## CdZr2 (space group I4/mmm, No. 139)
r2SCAN meta-GGA results
remark: doubtful
average band velocity magnitude at EF: 3.184 10⁵ m/s

## PtRbCsI6 (space group F-43m, No. 216)
AM05 results
remark: doubtful
reciprocal of the direction-averaged inverse hole effective mass: 0.871 m0

## Eu2TeSe (space group R-3m, No. 166)
DFT (PBEsol) results
average band velocity magnitude at EF: 1.562 10⁵ m/s
maximum site-projected spin moment: 6.751 μ_B

## ZnNiSe2 (space group R-3m, No. 166)
DFT (PBE) results
density of electronic states g(E) within roughly 0.2 eV on either side of the Fermi level: 0.633 states/eV per atom
average band velocity magnitude at EF: 4.920 10⁵ m/s

## LuCs3Cl3Br3 (space group R3m, No. 160), 1.5 GPa
DFT (PBE) results
remark: doubtful
reciprocal of the direction-averaged inverse hole effective mass: 2.387 m0

## Ga4Sb3Bi (space group P-4m2, No. 115)
DFT (PBE) results
mean atomic volume: 30.8 A^3/atom

## GeSi5N8 (space group Pm, No. 6)
DFT (PBEsol) results
mean atomic volume: 10.9 A^3/atom

## InCuAuCo (space group F-43m, No. 216)
r2SCAN meta-GGA results
density of electronic states g(E) within roughly 0.2 eV on either side of the Fermi level: 0.447 states/eV per atom
average band velocity magnitude at EF: 6.933 10⁵ m/s
spin polarization near EF: -42.91 %
maximum site-projected spin moment: 1.706 μ_B

## AlCu2Ag2 (space group R3m, No. 160), (0001) in-plane biaxial strain of +1.6%, no out-of-plane cell relaxation
DFT (PBE) results
density of electronic states g(E) within roughly 0.2 eV on either side of the Fermi level: 0.300 states/eV per atom

## beta-Si3N4 (space group P63/m)
PBE+D3(BJ) results
calculated smallest valence-to-conduction band gap at the same k-point: 4.361 eV
measured: Si3N4 (c (cubic), Fd-3m): band gap = 4.8 eV

## hcp hafnium (space group P6_3/mmc, No. 194)
r2SCAN meta-GGA results
remark: doubtful
average band velocity magnitude at EF: 4.287 10⁵ m/s

## rock-salt SrO (space group Fm-3m)
GW (G0W0 from PBE) results
calculated energy gap: 4.91 eV
measured: band gap = 5.8 eV

## TiZrBa2O6 (space group P4/mmm, No. 123), +1% strain applied along the [001] axis
r2SCAN meta-GGA results
E(ε) − E(0): 0.968 meV atom⁻¹
longitudinal stress in uniaxial tension (+) or compression (−): 2.576 GPa

## HfSi3O8 (space group P2/m, No. 10)
DFT (PBE) results
calculated energy gap: 1.76 eV

## MgO (space group P42/mnm), -1% uniaxial strain along [001]
PBE0@PBE results
calculated energy gap: 5.83 eV
measured: unstrained MgO (Fm-3m): band gap = 7.77 eV (reflectance)

## Hf2SrCaO6 (space group P4/mmm, No. 123), 5 GPa
HSE06@PBE results
calculated smallest valence-to-conduction band gap at the same k-point: 5.924 eV